[DFT-PBE] BiSi2TaO8 [I-4m2]: a-axis length = 6.867 Å, lattice constant c = 6.012 Å, mass density = 6.725 g cm⁻³, average distance from each atom to its closest neighbor = 1.748 Å, minimum atomic pair distance r_min = 1.640 Å
[DFT-PBE] Ba2ZrTiO6 [Fm-3m], Sc_Ti, 1/4 substitution: a-axis length = 8.313 Å, average distance from the impurity site to the 6 nearest atoms = 2.103 Å, volume change per atom = 1.897 %
[DFT-PBEsol] SnGe3Si2N8 [Pm], Sb_Si (site 1 of 2), 1/4 substitution: a-axis length = 7.974 Å, lattice parameter b = 3.148 Å, lattice constant c = 8.207 Å, average distance from the impurity site to the 4 nearest atoms = 2.072 Å, volume change per atom = 4.882 %
[DFT-r2SCAN] KSnP [P63mc]: a-axis length = 4.006 Å, lattice constant c = 12.78 Å
[DFT-PBE] Y2ZnSe4 spinel: a-axis length = 11.52 Å, mass density = 4.863 g cm⁻³, average distance from each atom to its closest neighbor = 2.622 Å, average distance from Zn to its 4 nearest neighbors = 2.527 Å
[DFT-PBE] InAs [Imm2], under +2.25% of biaxial strain in the (110) plane: a-axis length = 4.319 Å, lattice parameter b = 4.463 Å, lattice constant c = 6.312 Å
[DFT-PBEsol] Tl4C2TeSe [R3m]: a-axis length = 4.036 Å, lattice constant c = 86.25 Å, mass density = 8.582 g cm⁻³, average distance from each atom to its closest neighbor = 2.410 Å, average distance from Se to its 4 nearest neighbors = 2.783 Å
[DFT-PBEsol] Al2GaAs3 [Imm2]: a-axis length = 4.023 Å, lattice parameter b = 12.06 Å, lattice constant c = 5.684 Å, mass density = 4.195 g cm⁻³, average distance from each atom to its closest neighbor = 2.461 Å, average distance from Al to its 4 nearest neighbors = 2.460 Å
[DFT-r2SCAN] SrCa4S5 [R-3m]: a-axis length = 4.081 Å, lattice constant c = 50.02 Å
[DFT-PBE] Hf2Ni2Sn [P4/mbm]: a-axis length = 7.081 Å, lattice constant c = 3.388 Å, mass density = 11.59 g cm⁻³, average distance from each atom to its closest neighbor = 2.642 Å, average distance from Sn to its 14 nearest neighbors = 3.076 Å
[DFT-r2SCAN] Hf6ZrN7 [C2/m], Cl_N (site 1 of 4), 14.3% Cl doping: a-axis length = 11.09 Å, lattice parameter b = 3.183 Å, lattice constant c = 9.934 Å, average distance from the impurity site to the 6 nearest atoms = 2.625 Å, volume change per atom = 7.872 %
[DFT-PBEsol] GeSi3C3Sn [P3m1]: a-axis length = 3.356 Å, lattice constant c = 11.43 Å
[DFT-PBEsol] ordered Sc0.8Al0.2N [R-3m], O_N (site 3 of 3), 1/20 substitution: a-axis length = 3.104 Å, lattice constant c = 37.89 Å, average distance from the impurity site to the 6 nearest atoms = 2.241 Å, volume change per atom = -0.344 %
[DFT-r2SCAN] Rb5CuSe3 [P31m], Te_Se, 1/9 substitution: a-axis length = 9.063 Å, lattice constant c = 5.138 Å, average distance from the dopant atom to the nearest neighboring atom = 2.665 Å, volume change per atom = 2.055 %
[DFT-PBE] NiAsSe [P213], N substituting for Se, 1 in 8: a-axis length = 5.812 Å, average distance from the impurity site to the 4 nearest atoms = 2.186 Å, volume change per atom = -3.397 %
[DFT-r2SCAN] Ti2CN [R-3m]: a-axis length = 3.022 Å, lattice constant c = 14.87 Å
[DFT-PBEsol] YSb, thin (001)-oriented layer, thickness ≈ 12 Å: a-axis length = 4.326 Å, average distance from each atom to its closest neighbor = 3.022 Å, z_max − z_min of the atomic positions = 9.437 Å
[DFT-PBEsol] Ba2ZnO3 [C2/c]: a-axis length = 5.807 Å, lattice parameter b = 11.28 Å, lattice constant c = 12.46 Å, mass density = 6.326 g cm⁻³, average distance from each atom to its closest neighbor = 2.196 Å, cell angle beta (conventional cell) = 93.51 deg [observed: a = 5.833, b = 11.376, c = 12.585 Å (cell quoted from Z. Anorg. Allg. Chem. 612, on the paper's own axes)]
[DFT-PBE] PtSe2, freestanding sheet: a-axis length = 3.745 Å, z_max − z_min of the atomic positions = 2.623 Å
[DFT-PBEsol] ordered Si0.5Ge0.5 [R-3m], biaxially strained by -1% in the (0001) plane ({111} in cubic notation): a-axis length = 3.893 Å, lattice constant c = 19.23 Å
[DFT-PBEsol] rhombohedral KNbO3 [R3m], Ir substituting for Nb, 1 in 9: a-axis length = 5.624 Å, lattice constant c = 6.889 Å, average distance from the impurity site to the 6 nearest atoms = 1.957 Å, volume change per atom = -2.028 %
[DFT-PBEsol] MgZnSnSe4 [I-4], Au substituting for Mg, 1 in 5: a-axis length = 5.801 Å, lattice constant c = 10.95 Å, average distance from the impurity site to the 4 nearest atoms = 2.551 Å, volume change per atom = -0.483 %
[DFT-PBE] CoAg2Al3 [P3m1], Cd_Al (site 3 of 3), 1/12 substitution: a-axis length = 2.904 Å, lattice constant c = 12.92 Å, average distance from the impurity site to the 3 nearest atoms = 2.657 Å, volume change per atom = 1.853 %
[DFT-PBE] Os [P63/mmc], Co substituting for Os, 1 in 36: a-axis length = 2.748 Å, lattice constant c = 4.339 Å, average distance from the impurity site to the 12 nearest atoms = 2.706 Å, volume change per atom = -0.618 %
[DFT-PBE] GeSi5 [P3m1]: a-axis length = 3.904 Å, lattice constant c = 9.554 Å, mass density = 2.805 g cm⁻³, average distance from each atom to its closest neighbor = 2.377 Å, shortest distance between non-H atoms = 2.365 Å
[DFT-PBE] ordered Ge1.5Si1.5N4 [C2], B_Ge (site 1 of 2), 1/6 substitution: a-axis length = 9.345 Å, lattice parameter b = 6.563 Å, lattice constant c = 6.556 Å, average distance from the impurity site to the 4 nearest atoms = 1.599 Å, volume change per atom = -4.022 %
[DFT-PBE] Ga2AlN3 [P3m1]: a-axis length = 3.183 Å, lattice constant c = 7.802 Å, mass density = 5.056 g cm⁻³, average distance from each atom to its closest neighbor = 1.935 Å, minimum atomic pair distance r_min = 1.900 Å
[DFT-PBEsol] tetragonal SrTiO3, Ta_Ti, 1/8 substitution: a-axis length = 5.518 Å, lattice constant c = 7.855 Å, average distance from the impurity site to the 6 nearest atoms = 1.972 Å, volume change per atom = 1.316 %
[DFT (LDA)] In6PAs5 [P2], Sn_As (site 3 of 3), 1/10 substitution: a-axis length = 6.005 Å, lattice parameter b = 6.021 Å, lattice constant c = 9.611 Å, average distance from the impurity site to the 4 nearest atoms = 2.731 Å, volume change per atom = 1.718 %
[DFT-PBE] Ga2AlAsSb2 [P3m1]: a-axis length = 4.299 Å, lattice constant c = 10.49 Å, mass density = 4.795 g cm⁻³, average distance from each atom to its closest neighbor = 2.588 Å, minimum atomic pair distance r_min = 2.484 Å
[DFT-PBEsol] LaCoCuSi2 [I-4m2]: a-axis length = 4.078 Å, lattice constant c = 9.702 Å
[DFT-PBEsol] In2GaAlN4 [Pm]: a-axis length = 5.417 Å, lattice parameter b = 3.317 Å, lattice constant c = 5.806 Å